{"compound": "MnFe5Rh2", "space_group": "Pn-3m, #224", "method": "r2SCAN", "bulk modulus [GPa]": 156}
{"compound": "Y3Zr3NiSb2", "space_group": "P-62m, #189", "system": "(11-21) face, non-spin-polarized", "method": "PBEsol", "surface energy [J/m2]": 1.32}
{"compound": "4H SiC(11-20) covered by Pt(111)", "method": "r²SCAN+rVV10", "remark": "this method failed a lab check: work of separation", "work of separation [J/m²]": 4.24}
{"compound": "ZrNbAl6", "space_group": "Cmmm, #65", "method": "r2SCAN", "density [g/cm³]": 4.34, "energy above competing phases [meV/atom]": 28, "cohesive energy [eV/atom]": 4.68, "states at Fermi level [per eV per atom]": 0.25}
{"compound": "La3Ta2N6", "space_group": "I4/mmm, #139", "system": "partner: MgO(001), face: (1 0 0)", "method": "a learned potential, on a structure that it relaxed and DFT didn't", "work of adhesion to MgO(001) by a learned potential, on a structure that it relaxed and DFT didn't [J/m²]": 1.03}
{"compound": "Na3CuTa4O12", "space_group": "P42/nmc", "method": "HSE06", "calculated band gap [eV]": 1.25}
{"compound": "interface of InAlP (In content 62.5%) with GeSn (Sn content 3.125%) on a (110) GaAs substrate", "method": "HSE06 with spin–orbit coupling", "hole barrier from the first layer into the second [eV]": -1.23, "calculated first layer's gap [eV]": 2.08, "calculated second layer's gap [eV]": 0.579}
{"compound": "a-Hf0.6Nd0.4O1.1N0.47/4H-SiC interface", "method": "dielectric-dependent PBE0", "remark": "a learned potential made the glass; 4f levels left out", "calculated insulator gap [eV]": 4.03}
{"compound": "trigonal Si3N4(10-10)/LaGaO3(100) junction", "method": "r²SCAN+rVV10 with HSE06 band edges", "valence offset (film less substrate) [eV]": 2.33, "conduction offset (film less substrate) [eV]": 2.97}
{"compound": "Li2Te(111)/CaI2(0001) junction", "method": "r²SCAN+rVV10 with HSE06 band edges", "valence offset (film less substrate) [eV]": 2.78, "conduction offset (film less substrate) [eV]": 1.42}
{"compound": "ZrN", "space_group": "P6_3/mmc, #194", "method": "r2SCAN", "volume [Å³/atom]": 12.1, "experiment": "ZrN (Fm-3m): volume 11.99 Å³/atom (diffraction)"}
{"compound": "CaW on a-ZrO2", "method": "r2SCAN", "remark": "a learned potential made the glass; this method failed a lab check: effective work function on HfO₂", "effective work function [eV]": 3.56}
{"compound": "Fe3Si(100) covered by TaIr3(100), lattice match 2", "method": "r²SCAN+rVV10", "work of separation [J/m²]": 6.36, "shortest distance across [Å]": 2.59, "contact potential [eV]": 0.819}
{"compound": "hexagonal BN(0001)/CuAlS2(110) junction, lattice match 2", "method": "r²SCAN+rVV10 with HSE06 band edges", "valence offset (film less substrate) [eV]": -0.112, "conduction offset (film less substrate) [eV]": 2.27}
{"compound": "rhombohedral LaAlO3(10-14)/La3TaO7(001) junction", "method": "r²SCAN+rVV10 with HSE06 band edges", "valence offset (film less substrate) [eV]": -0.557, "conduction offset (film less substrate) [eV]": -0.241}
{"compound": "Im-3m Li(110) on Pnnm Zr2Se(010)", "method": "r²SCAN+rVV10", "work of separation [J/m²]": 1.58, "shortest distance across [Å]": 2.53, "contact potential [eV]": -0.433}
{"compound": "Fm-3m ScS(100) on Fm-3m Li3Sb(100)", "method": "r²SCAN+rVV10", "remark": "this method failed a lab check: work of separation", "work of separation [J/m²]": 0.700}
{"compound": "Ti2Be", "space_group": "I4/mcm", "method": "r2SCAN", "formation energy [eV/atom]": -0.08}
{"compound": "AlSb(110) covered by LaPd3(110)", "method": "r²SCAN+rVV10", "remark": "this method failed a lab check: work of separation", "work of separation [J/m²]": 2.32}
{"compound": "Zn2SnO4(010) [spinel (110)]/SiO2(100) [I-42d] junction", "method": "r²SCAN+rVV10 with HSE06 band edges", "valence offset (film less substrate) [eV]": 1.17, "conduction offset (film less substrate) [eV]": -3.84}
{"compound": "1L-TiNBr/1L-In2Se3-oct", "method": "r²SCAN+rVV10 with HSE06 band edges", "electron barrier from the lower sheet into the upper [eV]": 0.0538}
{"compound": "SnO2(110) covered by NbIr3(110)", "method": "r²SCAN+rVV10", "shortest distance across [Å]": 2.08, "interface dipole [eV]": -1.62}
{"compound": "MgBr2(0001) covered by PtSe2(0001), lattice match 2", "method": "r²SCAN+rVV10", "shortest distance across [Å]": 3.54, "interface dipole [eV]": 0.171}
{"compound": "BaSi2O5(100) covered by Nb3Te4(11-20)", "method": "r²SCAN+rVV10", "remark": "this method failed a lab check: work of separation", "work of separation [J/m²]": 0.186}
{"compound": "B6P(0001) covered by Zr2InN(0001)", "method": "r²SCAN+rVV10", "shortest distance across [Å]": 2.24, "interface dipole [eV]": -0.136}
{"compound": "interface of SiGe (Ge content 87.5%) with SiSn (Sn content 3.125%) on a (001) Si substrate", "method": "HSE06 with spin–orbit coupling", "electron barrier from the first layer into the second [eV]": -0.343, "hole barrier from the first layer into the second [eV]": 0.780, "calculated first layer's gap [eV]": 0.534, "calculated second layer's gap [eV]": 0.971}
{"compound": "SiB3(100) covered by cubic CdSe(110), lattice match 2", "method": "r²SCAN+rVV10", "work of separation [J/m²]": 1.91, "shortest distance across [Å]": 2.10, "interface dipole [eV]": -0.160}
{"compound": "ScZrTiOs3", "space_group": "P4mm, #99", "method": "r2SCAN", "density [g/cm³]": 12.91, "energy above competing phases [meV/atom]": 32, "cohesive energy [eV/atom]": 7.03, "states at Fermi level [per eV per atom]": 0.33}
{"compound": "Ti3InB4", "space_group": "P-6m2", "method": "r2SCAN", "density [g/cm³]": 5.58, "energy above competing phases [meV/atom]": 7, "cohesive energy [eV/atom]": 6.06, "states at Fermi level [per eV per atom]": 0.26}
{"compound": "SrSnO3(010) covered by Al(100)", "method": "r²SCAN+rVV10", "shortest distance across [Å]": 1.86, "interface dipole [eV]": 0.868}
{"compound": "Ti2GaN(0001)/hexagonal BN(0001)", "method": "r²SCAN+rVV10 with HSE06 band edges", "remark": "this method failed a lab check: a barrier's change between two metals on one substrate", "electron barrier [eV]": 2.08, "hole barrier [eV]": 3.44}
{"compound": "MgF2(101)/GaF3(11-20) junction", "method": "r²SCAN+rVV10 with HSE06 band edges", "valence offset (film less substrate) [eV]": 0.813, "conduction offset (film less substrate) [eV]": 2.68}